First-principles data

Compound	Symmetry	System	Functional	Remark	Result	expt.
rhombohedral BeCd₂ZnS₄	No. 160	+1.2% [112̄0] uniaxial strain	r²SCAN	-	static ε_r 9.6	-
tetragonal Cu₃AuZn₄	No. 123	-	PBEsol	-	E_f -0.13 eV/atom	-
hexagonal NbMoS₂Se₂	No. 187	-	rVV10	without LO-TO splitting	maximum zone-center phonon frequency (no LO-TO splitting) 375 cm^-1	-
tetragonal YCuP₂	No. 119	-	LDA	-	average volume per atom 16.6 A^3/atom	YCuP2 (Cmme): volume 17.13 Å³/atom (diffraction)